Computed values

* V4Mo3Rh (P4/mmm): r²SCAN near-Fermi-level density of states (DOS, window half-width ≈ 0.2 eV) 0.856 states/eV per atom
* HfZrTa2NbC5 (Imm2, No. 44), +3% biaxial strain in the (001) plane, other dimensions held: r²SCAN near-Fermi-level density of states (DOS, window half-width ≈ 0.2 eV) 0.307 states/eV per atom, energy difference ΔE with respect to the unstrained lattice 43.99 meV per atom, avg. in-plane stress (+ = tension) 18.72 GPa
* NbIrCu4 (F-43m, No. 216): LDA near-Fermi-level density of states (DOS, window half-width ≈ 0.2 eV) 0.222 states/eV per atom, modulus of rigidity (Hill average) 111.6 GPa, modulus of elasticity (Hill average) 292.6 GPa, single-crystal elastic constant C11 422.9 GPa, single-crystal elastic constant C12 175.8 GPa, single-crystal elastic constant C44 104.3 GPa
* UAgSn (P63/mmc, No. 194): r²SCAN near-Fermi-level density of states (DOS, window half-width ≈ 0.2 eV) 0.846 states/eV per atom, spin polarization P close to the Fermi level 35.86 %, maximum atom-resolved spin moment 2.943 Bohr magnetons
* Nb5Sb (Cmmm): optB88-vdW near-Fermi-level density of states (DOS, window half-width ≈ 0.2 eV) 0.887 states/eV per atom
* Pd6InGe (Fmmm, No. 69): BEEF-vdW near-Fermi-level density of states (DOS, window half-width ≈ 0.2 eV) 0.514 states/eV per atom
* SrAuGa6 (P4/mmm, No. 123): r²SCAN near-Fermi-level density of states (DOS, window half-width ≈ 0.2 eV) 0.262 states/eV per atom
* TaNbMo8 (P4/m), +1% biaxial strain in the (100) plane: GGA-PBEsol near-Fermi-level density of states (DOS, window half-width ≈ 0.2 eV) 0.510 states/eV per atom, energy difference ΔE with respect to the unstrained lattice 3.857 meV per atom, avg. in-plane stress (+ = tension) 4.131 GPa
* BAl3SbAs3 (P3m1, No. 156): r²SCAN+D3(BJ) near-Fermi-level density of states (DOS, window half-width ≈ 0.2 eV) 0.062 states/eV per atom
* VMoSiC3 (P3m1, No. 156): LDA near-Fermi-level density of states (DOS, window half-width ≈ 0.2 eV) 0.494 states/eV per atom
* CoPt3 (Pm-3m, No. 221), +1% biaxial strain in the (110) plane: AM05 near-Fermi-level density of states (DOS, window half-width ≈ 0.2 eV) 1.394 states/eV per atom, mean magnitude of the group velocity on the Fermi surface 3.286 10⁵ m/s, spin polarization P close to the Fermi level -41.05 %, maximum atom-resolved spin moment 1.920 Bohr magnetons, energy difference ΔE with respect to the unstrained lattice 4.020 meV per atom, avg. in-plane stress (+ = tension) 4.635 GPa; vs lab value: unstrained CoPt3 (Pm-3m): ordered moment = 1.64 μB (for Co, polarized neutron diffraction)
* Sr2Ti2Sb2OF2 (I4/mmm, No. 139), +0.75% biaxial strain in the (001) plane: PBEsol+U near-Fermi-level density of states (DOS, window half-width ≈ 0.2 eV) 0.387 states/eV per atom
* La2HfRh4Ge3 (P-4m2, No. 115): GGA-PBEsol near-Fermi-level density of states (DOS, window half-width ≈ 0.2 eV) 0.510 states/eV per atom
* FePtNi4 (C2/m, No. 12), +1.8% shear strain between [001] and [010]: r²SCAN near-Fermi-level density of states (DOS, window half-width ≈ 0.2 eV) 0.639 states/eV per atom, spin polarization P close to the Fermi level -55.66 %, maximum atom-resolved spin moment 3.147 Bohr magnetons
* NbRu2Li (Fm-3m): HSE12 near-Fermi-level density of states (DOS, window half-width ≈ 0.2 eV) 0.464 states/eV per atom, mean magnitude of the group velocity on the Fermi surface 6.385 10⁵ m/s
* NbPtCu4 (F-43m, No. 216), +3.6% biaxial strain in the (001) plane, other dimensions held: LDA near-Fermi-level density of states (DOS, window half-width ≈ 0.2 eV) 0.615 states/eV per atom